Calculations on AlSbSe$_{2}$Te (space group #156) with HSE06+D3(BJ) yield a theoretical E$_{gap}$ of 0.00 eV.

With HSE06 hybrid DFT, we obtain for RbKSrCr2O8 (space group R3m) a theoretical E$_{gap}$ of 4.49 eV.

With r²SCAN+rVV10, we obtain for Si (space group #206) a theoretical E$_{gap}$ of 0.00 eV. Experiment gives it a band gap of 0.03 eV (far-infrared transmission).

With vdW-DF3-opt2, we obtain for rock-salt MgS a theoretical E$_{gap}$ of 2.72 eV.

Calculations on C$_{10}$H$_{8}$I$_{2}$N$_{2}$Pt (space group #15) with r²SCAN+rVV10 yield a theoretical E$_{gap}$ of 1.78 eV.

With DFT (PBEsol), we obtain for Al$_{2}$Zr$_{2}$Sc$_{4}$SiC (space group #139) (-3.6% axial strain along [100] at fixed cross-section) a theoretical E$_{gap}$ of 0.00 eV.

Calculations on YLaO$_{2}$Te (space group #107) (-0.8% isotropic strain within the (001) plane) with r²SCANh yield a theoretical E$_{gap}$ of 2.48 eV.

Calculations on BiIn$_{4}$As$_{2}$Sb (space group #5) with PBE0 (remark: doubtful: the k-mesh, or the interpolation on it, may be too coarse) yield a theoretical E$_{gap}$ of 0.58 eV.

With HSEsol, we obtain for Cd$_{5}$MgS$_{5}$Se (space group #156) a theoretical E$_{gap}$ of 1.74 eV.

Calculations on NiNa$_{2}$O$_{3}$ (space group #12) (constrained to the Na$_{2}$PdO$_{3}$ lattice) with CAM-B3LYP yield a theoretical E$_{gap}$ of 5.05 eV.

With optB88-vdW, we obtain for InLuSr$_{2}$Te$_{4}$ (space group #10) a theoretical E$_{gap}$ of 0.00 eV.

With HSE06@PBE, we obtain for Sb$_{2}$STe$_{2}$ (space group #8) a theoretical E$_{gap}$ of 0.78 eV.

Calculations on K2BaIrO4 (space group I-4m2) (-2% biaxial strain in the (001) plane) with M06-SX yield a theoretical E$_{gap}$ of 2.87 eV.

With HSE06 hybrid DFT, we obtain for PtRh$_{2}$Mg$_{6}$ (space group #164) (+2% isotropic strain within the (0001) plane) a theoretical E$_{gap}$ of 0.00 eV.

Calculations on PbFeGe (space group #132) with r2SCAN meta-GGA yield a theoretical E$_{gap}$ of 0.00 eV.

Calculations on C10H14O4Pt (space group P-1) with HSE06 hybrid DFT yield a theoretical E$_{gap}$ of 3.55 eV.

With DFT (PBEsol), we obtain for LaFe$_{2}$O (space group #74) a theoretical E$_{gap}$ of 0.00 eV.

Calculations on Al$_{2}$ScGaN$_{4}$ (space group #119) with DFT (PBEsol) yield a theoretical E$_{gap}$ of 1.31 eV.

With HSE06 hybrid DFT, we obtain for YScO3 (space group Pnma) (+1.5% uniaxial strain along [100]) a theoretical E$_{gap}$ of 6.21 eV. In experiments on YScO3 (amorphous), the band gap is 6.0 eV (film).

With GW (G₀W₀@HSE06), we obtain for PtTi$_{3}$S$_{8}$ (space group #166) (+1.5% isotropic strain within the (0001) plane) a theoretical E$_{gap}$ of 1.17 eV.

With DFT (PBEsol), we obtain for SrSn2Se3 (space group Immm) a theoretical E$_{gap}$ of 0.49 eV.

With HSE06 hybrid DFT, we obtain for Sc$_{2}$GeS$_{4}$ (space group #12) a theoretical E$_{gap}$ of 1.20 eV.

Calculations on ZnGaInO$_{4}$ (space group #160) with DD-RSH-CAM yield a theoretical E$_{gap}$ of 4.33 eV. In experiments on ZnGaInO4 (R-3m), the band gap is 3.5 eV (single crystal).

Calculations on LuOBr (space group #59) with DFT-LDA yield a theoretical E$_{gap}$ of 4.12 eV.